Crystal	Symmetry	Case	Theory	Remark	Result	lab value
Rb2Cs2Au8AsP3	C222	-	PET-OMAD-S (machine-learned potential)	-	E_f -0.3 eV atom⁻¹	-
MnCo3B2	Fmm2	Co(B)^{0}, 36-atom cell, from the pure elements	DFT (r2SCAN)	doubtful	formation energy 2.5 eV	-
RbAuSe	Cmcm	Hg(Au), 1 in 8	DFT (LDA)	-	calculated E_LUMO − E_HOMO 0.038 eV	-
SrTiPt2Al	I-4m2	Sn(Al), 1 in 5	DFT (r2SCAN)	-	substitution energy 0.6 eV	-
Hf2Ta3Mo3C8	P1	Mo(Ta)^{0} (site 2 of 3), 32-atom cell, from the pure elements	DFT (r2SCAN)	-	formation energy 1.6 eV	-
YNb2Ge2	Fmmm	-	DFT (r2SCAN)	-	calculated density 7.151 g/cm³; ⟨dNN⟩ 2.680 angstrom; Nb–neighbour distance averaged over the 8 closest atoms 2.766 angstrom	-
CrRh	Cmmm	(100) surface, 11.4 Å film	hybrid DFT (HSE06)	doubtful: it includes the strain energy of another functional's geometry	surface energy σ 3.1 J/m^2	-
Ti5TaSb2	P-4m2	Ti(Ta)^{0}, 32-atom cell	DFT (PBEsol)	-	DOS within ~0.4 eV of EF 1.393 states/eV per atom	-
Ca3Mn2CoRu3P6	F222	-	DFT (r2SCAN)	-	DOS within ~0.4 eV of EF 0.516 states/eV per atom	-
Cs2Li3GaO4	Ibam	Na(Li) (site 2 of 2), 1 in 12	DFT (r2SCAN)	-	calculated largest spacing between adjacent energy levels near the Fermi level 4.497 eV; calculated E_LUMO − E_HOMO 4.497 eV	-
Bi4MoWO12	Cm	-	DFT (PBEsol)	-	calculated bandgap 1.6 eV	Bi4MoWO12 (alloy, Pca21): band gap = 2.59 eV (diffuse reflectance)
Fe5Co7	P3m1	Mn(Co) (site 7 of 7), 14.3% Mn	DFT (PBEsol)	doubtful	DOS within ~0.4 eV of EF 1.347 states/eV per atom; DOS spin polarization near EF -5.43 %; total spin moment per cell 8.171 μB; highest spin magnetic moment among all atomic sites 2.076 μB	-
LiScPb2O6	R3	O(i)^{0}, 40-atom cell, from the pure elements	optB88-vdW	doubtful: it includes the strain energy of another functional's geometry	formation energy 1.0 eV	-
Sc2InN3	Cmcm	(001) surface, 6.8 Å film	r2SCAN+D3(BJ)-ATM	-	surface energy σ 1.4 J/m^2	-
Na2MnSnBr6	R3	Na(Sn)^{0}, 40-atom cell	PBEsol+DMFT	-	maximum PM-phase persistent d-shell moment 4.824 μB; largest instantaneous d-shell moment m_inst 4.844 μB	-
NiS2	Pnnm	(100) surface plane, 4.5 Å film	hybrid DFT (HSE06)	-	E_vac − EF 4.9 eV	-